Computed values

formula; space group; case; functional; remark; result; measured
GeTe; -; 2D slab; DFT-PBE; -; lowest optical phonon frequency at Γ (imaginary shown as negative) 57.80 1/cm; -
InSn; Cmme; -; revPBE; -; heat of formation 0.04 eV atom⁻¹; -
TaGa2; P6/mmm; -; DFT-PBE; -; "theoretical density 10.82 g/cc; mean NN distance 2.665 Å; a-axis lattice constant 4.546 Å; c-axis length 2.746 Å; mean distance between the gallium site and the 3 closest atoms 2.625 Å"; -
CoNi3Ge4; Pm; -2% uniaxial strain along [001]; DFT (LDA); -; D(E) averaged from about 0.2 eV below to about 0.2 eV above EF 0.338 states/eV per atom; -
β-Ge3N4; P63/m, #176; [0001] axis strained uniaxially by +0.8%; DFT-PBE; -; "lowest optical phonon frequency at Γ (imaginary shown as negative) 104.9 1/cm; ⟨ε∞⟩ 5.290"; -
CrTaTe4; P2/m, #10; -; rev-vdW-DF2; -; "theoretical density 7.737 g/cc; mean NN distance 2.726 Å; a-axis lattice constant 6.423 Å; lattice constant b 3.730 Å; c-axis length 6.658 Å; β (conventional cell) 90.11 deg"; -
FeO2SSr; P4/mmm, #123; -; DFT (LDA); -; "D(E) averaged from about 0.2 eV below to about 0.2 eV above EF 0.384 states/eV per atom; spin polarization ratio near the Fermi energy -45.89 %; maximum local spin moment 2.634 Bohr magnetons"; -
SnReSe4; P-6m2; -; PBE+D3(BJ); -; heat of formation -0.06 eV atom⁻¹; -
FK2N; P-6m2, #187; P = 5 GPa; DFT-PBE; -; D(E) averaged from about 0.2 eV below to about 0.2 eV above EF 0.865 states/eV per atom; -
MnO; R-3m, #166; (0001) biaxial strain, ε = -3%; PBEsol+U; -; net magnetic moment μ 0.00 Bohr magnetons per atom; -
Co2P; Fm-3m; -; DFT-PBEsol; without LO-TO splitting; top zone-centre optical mode 421 1/cm; -
polar orthorhombic HfO2; Pca21, #29; -; PBE+D3(BJ); -; average volume per atom 11.2 Å^3/atom; HfO2 (P21/c): volume 11.53 Å³/atom (diffraction)
AlCoCuW; P4mm, #99; [100] axis strained uniaxially by -1%; DFT-PBEsol; -; average volume per atom 12.5 Å^3/atom; -
Bi2Mn4O9; Pbam, #55; -; DFT-r2SCAN; -; maximum local spin moment 4.050 Bohr magnetons; -
Ga4InP3Sb2; Cm, #8; -; DFT-PBEsol; -; me* 0.04 m_0; -
VTaO4; P-4m2; -; CHGNet 0.3.0 (machine-learned potential); -; average volume per atom 10.5 Å^3/atom; -
CuAu-ordered AsGa2Sb; -; -; DFT-PBEsol; -; compression modulus 59 GPa; -
β-Co; -; -; DFT-PBEsol; -; "C44 167.2 GPa; maximum local spin moment 1.704 Bohr magnetons; aggregate shear-wave velocity VS 3.578 km/s; θD from the mean sound velocity 542.3 K"; "C44 92 GPa (298 K), Debye temperature 410 K (cubic); Co (P63/mmc): transverse speed of sound 3 km/s; Co (cubic close-packed (fcc), nanocrystalline, Fm-3m): ordered moment 1.8 μB (film, 21.6 nm, for Co, 300 K, SQUID magnetometry)"
Nb2CN; P4/mmm; +1.5% shear strain between [001] and [110]; r2SCAN+rVV10; doubtful: the differences between the cells may be largely numerical noise or rounding; D(E) averaged from about 0.2 eV below to about 0.2 eV above EF 0.432 states/eV per atom; -
In2TeS; Ima2; -; WC; doubtful: it includes the strain energy of another functional's geometry; heat of formation -0.31 eV atom⁻¹; -
CoNi2Ru; Cc, #9; [100] axis strained uniaxially by +2.4%; DFT-r2SCAN; -; net magnetic moment μ 1.02 Bohr magnetons per atom; -
Ge7Pb; P3m1, #156; -; DFT-PBEsol; -; "a-axis lattice constant 4.098 Å; c-axis length 13.65 Å; theoretical density 5.982 g/cc; mean NN distance 2.495 Å; distance from lead to the closest atom in its first coordination shell 2.643 Å; distance from lead to the furthest atom in its first coordination sphere 2.714 Å"; -
Cu6O8TlV; Imm2, #44; -; PBE+U; -; "a-axis lattice constant 6.624 Å; lattice constant b 9.359 Å; c-axis length 6.614 Å"; -
FeS2SbTe2; P-6m2, #187; -; DFT (LDA); -; net magnetic moment μ 0.25 Bohr magnetons per atom; -
hcp Ir; P63/mmc; at 5 GPa; GFN1-xTB (tight binding); -; lowest optical phonon frequency at Γ (imaginary shown as negative) 69.84 1/cm; -
Pd; Fm-3m, #225; -; DFT-PBEsol; -; average volume per atom 14.7 Å^3/atom; volume 14.71 Å³/atom (diffraction)
Bi2O6PbTi; Pmm2, #25; -; DFT-PBE; -; theoretical Eg (direct) 1.610 eV; -
AgCrS2; R3m, #160; (0001) biaxial strain, ε = +2%; DFT-PBEsol; -; average volume per atom 17.9 Å^3/atom; unstrained AgCrS2 (R3m): volume 18.11 Å³/atom (diffraction)
NbSi4Ti2Zr; Pmm2, #25; P = 5 GPa; DFT-r2SCAN; -; D(E) averaged from about 0.2 eV below to about 0.2 eV above EF 0.498 states/eV per atom; -
AlAs3GaIn; P3m1, #156; -; GFN1-xTB (tight binding); -; average volume per atom 23.6 Å^3/atom; -
Cu2PbTiO4; I-4m2; at 10 GPa; DFT-PBEsol; doubtful; D(E) averaged from about 0.2 eV below to about 0.2 eV above EF 0.258 states/eV per atom; -
zincblende CdS; F-43m, #216; (111) biaxial strain, ε = +0.75%; Stillinger-Weber (force field); -; average volume per atom 25.1 Å^3/atom; unstrained CdS (F-43m): volume 24.81 Å³/atom (diffraction)